First-principles data

| crystal | symmetry | system | experiment | method | remark | calculated min. direct gap [eV] |
|---|---|---|---|---|---|---|
| Na2MgSn | P63/mmc | +2% uniaxial strain along [0001] | - | WC | doubtful: the gap is so narrow that the bands may be crossed or inverted | 0.025 |
| WSeS (tungsten sulfoselenide) | - | sheet, +0.75% uniaxial strain along a shortest lattice vector | - | PBEsol | - | 1.611 |
| monoclinic As2Sb2SeTe5 | No. 6 | -1% biaxial strain in the (001) plane | - | PBE+D3(BJ) | doubtful: the k-points may have missed a band edge, or a crossing of bands | 0.282 |
| monoclinic Bi4ZnMgO12 | No. 6 | +0.8% biaxial strain in the (001) plane | - | PBEsol | - | 0.199 |
| monoclinic AlInSc3N5 | No. 8 | - | - | GW (G0W0 from PBEsol) | - | 2.844 |
| scheelite-type KTcO4 | I41/a | at 9 GPa | - | HSE06 | - | 4.484 |
| monoclinic Zn4SSeTe2 | No. 8 | - | - | HSE06@PBE | - | 1.260 |
| trigonal Cd2SSe | No. 156 | +3% biaxial strain in the (11-20) plane | - | HSE06 | - | 1.151 |
| tetragonal Zn2Ge3Pb3O8 | No. 99 | - | - | HSE06@PBE | - | 2.214 |
| Sc2GeSiO7 | Cm | +0.8% biaxial strain in the (001) plane | - | PBE | - | 4.623 |
| tetragonal perovskite strontium hafnate | - | +2.25% uniaxial strain along [100], other dimensions held | SrHfO3 (Pnma): band gap = 6.1 eV (film, spectroscopic ellipsometry) | HSE06@PBE | - | 5.720 |
| LaTaO4 | I-4m2 | +1% uniaxial strain along [110] | - | GW (G0W0 from PBE) | - | 4.360 |
| hexagonal Cd2MgS3 | No. 186 | -1% biaxial strain in the (10-10) plane | - | HSE06@PBE | - | 2.570 |
| cubic silicon nitride | - | - | band gap = 4.8 eV (c (cubic)) | revPBE | - | 3.443 |
| cubic ZrSiO4 (zirconium silicate) | No. 216 | - | - | B3LYP | - | 6.647 |
| GeSe (germanium selenide) | - | sheet, +6% uniaxial strain along a shortest lattice vector | - | LDA | doubtful: the k-points may have missed a band edge, or a crossing of bands | 0.834 |
| α-Ga4GeO8 | - | +6.75% shear strain between [010] and [001] | - | GLLB-SC | - | 4.580 |
| wurtzite cadmium sulphide | No. 186 | +1.2% biaxial strain in the (0001) plane | unstrained CdS (P63mc): band gap = 2.42 eV (bulk) | PBE0@PBE | - | 2.801 |
| MgO | P42/mnm | - | MgO (rocksalt, Fm-3m): band gap = 7.5 eV (direct) | HSE06@PBE | - | 5.067 |
| monoclinic GeSiO4 | No. 3 | - | - | HSE06@PBE | - | 6.429 |
| rhombohedral Na3SbSeS3 | No. 160 | - | - | LDA | - | 1.575 |
| hexagonal ZnCa5O6 | No. 187 | - | - | PBE | - | 2.470 |
| cubic PTO | - | started as Pmmm | - | GW (G0W0 from PBE) | - | 2.841 |
| monoclinic Ti2CaBaO6 | No. 8 | on the lattice of BaSrTi2O6 | - | HSE06 | - | 3.999 |